Compound & Space group & Case & Theory & Bulk modulus B [GPa] & expt. \\
\hline
wurtzite aluminum antimonide & P6$_{3}$mc & - & LDA & 56 & AlSb (zincblende, F-43m): bulk modulus 59 GPa \\
ordered Cd$_{0.5}$Hg$_{0.5}$Se & Pmn2$_{1}$ & - & PBEsol & 52 & - \\
NiMo$_{3}$ & P2/m & - & MACE-MPA-0 (machine-learned potential) & 245 & - \\
zinc-blende zirconium monocarbide & F$\bar{4}$3m & - & PBEsol & 153 & ZrC (Fm-3m): bulk modulus 220 GPa (single crystal, 298 K) \\
SbZn$_{3}$ & Pm$\bar{3}$m & at the lattice parameters of TiZn$_{3}$ & LDA & 239 & - \\
HfSSe & R3m & - & r2SCAN+rVV10 & 41 & - \\
ordered Ga$_{0.5}$Al$_{0.5}$As & P3m1 & - & PBE & 64 & - \\
indium monotelluride & R3m & - & SevenNet-0+D3(BJ) (machine-learned potential) & 23 & InTe (I4/mcm): bulk modulus 28.7 GPa (high-pressure diffraction) \\
scandium antimonide & P6$_{3}$/mmc & - & PBE & 49 & ScSb (Fm-3m): bulk modulus 58 GPa (powder, synchrotron X-ray diffraction under pressure) \\
fcc elemental silver & - & - & SevenNet-l3i5 (machine-learned potential) & 93 & bulk modulus 100.7 GPa (fcc) \\
Zr$_{3}$Al & Pm$\bar{3}$n & - & PET-OMAD-S (machine-learned potential) & 93 & - \\
alpha-quartz silicon dioxide & P3$_{2}$21 & - & r2SCAN & 38 & bulk modulus 36.6 GPa (quartz, isotropic polycrystalline average) \\
Al2InGaO6 & R3 & - & MACE-MPA-0 (machine-learned potential) & 195 & - \\
Hf5SiN8 & R-3m & - & PET-OMat-S (machine-learned potential) & 208 & - \\
Ga$_{4}$Te$_{2}$SeS & Cm & - & PBE+D3(BJ) & 29 & - \\
face-centered cubic rhodium metal & - & - & PBE & 253 & bulk modulus 270 GPa (fcc) \\